Simulation summary

| Formula | Space group | System | Method | Remark | Result | measured |
|---|---|---|---|---|---|---|
| tetragonal ZrSiTe | P4/nmm | +1% biaxial strain in the (100) plane | PET-OMat-S+D3(BJ) (machine-learned potential) | - | ΔE vs. the undeformed cell 2.336 meV/atom; direction-averaged in-plane stress σ_ip (positive for tension) 1.799 GPa | - |
| trigonal WMoN2 | P3m1 | +0.5% biaxial strain in the (0001) plane | vdW-DF-cx | - | DOS within ~0.2 eV of E_F 0.332 states/eV per atom | - |
| InSc3N4 | Pmm2 | +3% biaxial strain in the (001) plane | r²SCAN | - | largest Sc–ligand distance in the first coordination shell 2.345 angstrom; out-of-plane strain normal to (001) -3.507 % | - |
| CaSrZr2O6 | P4/mmm | - | PBEsol | - | formation enthalpy -3.3 eV per atom | - |
| PbMn3V4O12 | Im-3 | - | MACE-MPA-0 (machine-learned potential) | without LO-TO splitting | top zone-centre optical mode 444 1/cm | - |
| cubic ZrOS | - | - | PET-MAD-S 1.6 (machine-learned potential) | - | lowest optical phonon frequency at Γ (imaginary shown as negative) 140.6 1/cm | - |
| monoclinic LiSbO2 | C2/c | - | PBEsol | - | avg. NN distance at the Li site (6 neighbors) 2.262 angstrom | - |
| monoclinic V3Mn3Sn2 | Pm | -2% uniaxial strain along [010] | PBE | doubtful | DOS within ~0.2 eV of E_F 0.695 states/eV per atom; spin polarisation of the electronic states near the Fermi level 11.32 %; largest on-site spin moment 2.239 μ_B | - |
| tetragonal CsKMgS2 | P-4m2 | - | LDA | - | mean atomic volume 29 A^3/atom | - |
| orthorhombic CsVMoO6 | Imma | - | PBE+U | - | mean atomic volume 15 A^3/atom | - |
| rhombohedral InBN2 | R3 | - | PBE+D3(BJ) | - | mean atomic volume 12 A^3/atom | - |
| InPb2BiO6 | Fm-3m | - | PBE | - | formation enthalpy -1.0 eV per atom | - |
| monoclinic GeSi2 | C2/m | - | LDA | - | mean atomic volume 20 A^3/atom | - |
| spinel Y2CdS4 | - | +1.5% biaxial strain in the (001) plane | r²SCAN | - | calculated E_g (direct) 1.551 eV | - |
| monoclinic ScGaAl6N8 | C2/m | +1.5% biaxial strain in the (100) plane | PBEsol | - | mean atomic volume 9 A^3/atom | - |
| Tl2As2SnS6 | P-3 | +2.4% biaxial strain in the (0001) plane | GLLB-SC | - | hole effective mass (harmonic mean over directions) 0.819 mₑ | - |
| PbCaTi2O6 | P4/mmm | - | r²SCAN+rVV10 | - | mean atomic volume 12 A^3/atom | - |
| monoclinic MgZnO2 | C2/m | - | r²SCAN+D4 | - | calculated bandgap 2.8 eV | MgZnO2 (alloy, P63mc): band gap 4.5 eV (film) |
| CeLaSb2Te2 | P4mm | -0.5% uniaxial strain along [100] | PBEsol | - | largest on-site spin moment 0.583 μ_B; ΔE vs. the undeformed cell 0.174 meV/atom; longitudinal stress in uniaxial tension (+) or compression (−) -0.369 GPa | - |
| Co | I4/mmm | - | LDA | - | DOS within ~0.2 eV of E_F 1.421 states/eV per atom; average Fermi velocity 3.157 10⁵ m/s; spin polarisation of the electronic states near the Fermi level -76.61 %; largest on-site spin moment 1.619 μ_B | Co (phase not stated): ordered moment 1.71 μB (for Co, spin moment, 3d plus 4s, neutron diffraction) |
| Fe2SbTe | P-6m2 | -1.6% uniaxial strain along [0001] | PBEsol | - | mean lateral strain ε_lat 0.503 % | - |
| rhombohedral CoNi | R-3m | - | rVV10 | - | mean atomic volume 11 A^3/atom | - |
| rhombohedral KYS2 | R-3m | - | PBE | - | polycrystalline shear modulus in the Voigt-Reuss-Hill approximation 27.85 GPa; VRH-averaged elastic modulus E 68.82 GPa; C11 90.67 GPa; C12 24.34 GPa; C13 22.50 GPa | - |
| cubic Zr3Ag | Pm-3m | -1% biaxial strain in the (001) plane | EAM (force field) | - | mean atomic volume 22 A^3/atom | unstrained Zr3Ag (P4/mmm): volume 20.78 Å³/atom (diffraction) |
| Ge2SSe | - | sheet | PBE | - | E_vac − E_CBM 3.3 eV | - |
| cubic InF | Pm-3m | - | PBEsol | - | mean atomic volume 17 A^3/atom | - |
| trigonal TiAsCl | P3m1 | - | LDA | doubtful | CBM effective mass 0.92 mₑ | - |
| rhombohedral CaPbF4 | R-3m | +2% biaxial strain in the (0001) plane | PBEsol | - | out-of-plane strain normal to (0001) -2.033 % | - |
| orthorhombic SrRuO3 | Pnma | +2.4% biaxial strain in the (100) plane, other dimensions held | TPSS | doubtful | DOS within ~0.4 eV of E_F 0.884 states/eV per atom | - |
| Ti2NbN3 | P-3m1 | - | SevenNet-0 (machine-learned potential) | - | incompressibility 263 GPa | - |
| cubic AlBiO3 | - | at 2.5 GPa | AM05 | doubtful | hole effective mass (harmonic mean over directions) 1.198 mₑ | - |
| trigonal Ir2AgCuAl12 | P3m1 | at 10 GPa | r²SCAN | - | DOS within ~0.4 eV of E_F 0.304 states/eV per atom | - |